Calculated properties

compound & symmetry & system & functional & result & lab value \\
\hline
Fe5PbAl4 & P4/mmm & - & SevenNet-l3i5 (machine-learned potential) & energy of formation -0.18 eV/atom & - \\
beta-tin monoselenide & Cmcm & biaxially strained by -3% in the (001) plane & r2SCAN+rVV10 & volume 25.4 Å³/atom & unstrained SnSe (Fm-3m): volume 27.27 Å³/atom (diffraction) \\